DFT results

marcasite-type OsP<sub>2</sub>, on the r2SCAN structure by G₀W₀@r²SCAN, plus r²SCAN's shift by spin-orbit coupling => computed band gap 1.14 eV; vs experimental value: band gap 1.2 eV (C18)
Dy<sub>2</sub>S<sub>3</sub> (dysprosium sulfide) (No. 62), on the r2SCAN structure by PBE0 (remark: 4f levels left out) => computed band gap 2.15 eV; vs experimental value: band gap 1.77 eV (orthorhombic)
CdP<sub>4</sub> (cadmium phosphide) (No. 14) by DFT-HSE06 => computed band gap 1.02 eV; vs experimental value: optical gap 1.0 eV (monoclinic, polycrystal, 300 K, optical absorption edge)
calcite-type VBO3 (R-3c) by r²SCANh => computed band gap 1.89 eV
rock-salt LiBr by DFT-PBEsol => computed band gap 4.98 eV; vs experimental value: band gap 7.9 eV
CsTa3O6(SeO3)2 (P-3m1), on the r2SCAN structure by QSGW => computed band gap 6.02 eV
KNb<sub>3</sub>O<sub>8</sub> (potassium niobium oxide) (No. 63), on the r2SCAN structure by evGW0 => computed band gap 4.88 eV; vs experimental value: optical gap 3.06 eV (solid-state synthesis, photocatalyst powder)
Sr<sub>2</sub>CdGe<sub>2</sub>OS<sub>6</sub> (No. 113) by r²SCAN0 => computed band gap 4.69 eV; vs experimental value: band gap 2.95 eV (tetragonal)
rhombohedral B<sub>4</sub>C by PBE+D3 => computed band gap 1.51 eV; vs experimental value: band gap 2.09 eV (boron carbide, exact stoichiometry not stated; later revised value)
BaCuSeF (No. 129), on the r2SCAN structure by r²SCANh => computed band gap 2.42 eV; vs experimental value: band gap 3.0 eV (P4/nmm, 298 K, bulk, undoped)
beta-RuP<sub>4</sub> by r²SCANh => computed band gap 1.88 eV; vs experimental value: band gap 0.64 eV (h, triclinic, powder, 400 to 550 K, thermal gap, twice the resistivity activation energy, resistivity vs temperature)
hexagonal InGaO<sub>3</sub>, on the r2SCAN structure by G₀W₀@HSE06 => computed band gap 4.21 eV; vs experimental value: InGaO3 (β-Ga2O3 type, C2/m): band gap 3.3 eV (approximate)
siderite (FeCO<sub>3</sub>) (No. 167) by DFT-HSE06 => computed band gap 3.77 eV
Rb<sub>2</sub>CuVS<sub>4</sub> (rubidium copper vanadium sulfide) (No. 70) by BLYP => computed band gap 1.21 eV
MgIn2S4 (Imma), on the r2SCAN structure by B3LYP => computed band gap 2.24 eV
defect pyrochlore AgSbO<sub>3</sub> by DFT-PBE => computed band gap 0.08 eV; vs experimental value: band gap 2.3 eV (powder, spectroscopic ellipsometry)
Pr<sub>3</sub>Ga<sub>3</sub>Ge<sub>2</sub>O<sub>10</sub>S<sub>3</sub> (No. 190), on the r2SCAN structure by DFT-HSE06 (remark: 4f levels left out) => computed band gap 4.55 eV
Ag<sub>8</sub>GeS<sub>6</sub> (No. 33), on the r2SCAN structure by mBJ => computed band gap 1.48 eV; vs experimental value: band gap 1.4 eV (single crystal)
perovskite KCuF3 (I4/mcm) by r²SCANh => computed band gap 3.19 eV
Nd<sub>4</sub>InSbS<sub>9</sub> (No. 96), on the r2SCAN structure by PBE0 (remark: 4f levels left out) => computed band gap 3.81 eV; vs experimental value: Nd4InSbS9 (tetragonal): band gap 2.12 eV
LuCd4O(BO3)3 (Cm), on the r2SCAN structure by PBE0 => computed band gap 4.46 eV
α-V2O5 (Pmmn), on the r2SCAN+rVV10 structure by DFT-HSE06 => computed band gap 3.26 eV; vs experimental value: optical gap 2.47 eV (orthorhombic alpha-V2O5, powder, UV-Vis absorption)
rock-salt NdN, on the r2SCAN structure by LC-ωPBE (remark: 4f levels left out) => computed band gap 5.04 eV
pyrite-type MnSe<sub>2</sub> by PBE+D3 (remark: D3 may have made this false) => computed band gap 0.00 eV
rhombohedral BiI3 (R-3) by r²SCANh => computed band gap 3.29 eV; vs experimental value: optical gap 1.73 eV (298 K, optical absorption)
Cs<sub>2</sub>CdGe<sub>3</sub>S<sub>8</sub> (No. 19), on the r2SCAN+rVV10 structure by DD-RSH-CAM with r²SCAN's spin-orbit coupling => computed band gap 4.39 eV; vs experimental value: band gap 3.38 eV (orthorhombic)
elpasolite Cs<sub>2</sub>NaBiCl<sub>6</sub> by r²SCAN0 => computed band gap 5.68 eV; vs experimental value: optical gap 3.42 eV (UV-vis absorption)
Zn<sub>2</sub>MoO<sub>4</sub>(TeO<sub>3</sub>) (No. 4) by B3LYP => computed band gap 5.17 eV
B20 FeGe (P213) by BLYP => computed band gap 0.00 eV; vs experimental value: band gap 0 eV (a metal, no gap)
iseite (Mn<sub>2</sub>Mo<sub>3</sub>O<sub>8</sub>) by HSEsol => computed band gap 2.51 eV
Ca<sub>3</sub>Ga<sub>3</sub>TaSi<sub>2</sub>O<sub>14</sub> (No. 150) by r²SCAN0 => computed band gap 7.17 eV
LiGaO<sub>2</sub> (lithium gallium oxide) (No. 33) by HSEsol => computed band gap 5.11 eV; vs experimental value: band gap 5.6 eV (powder, optical band gap)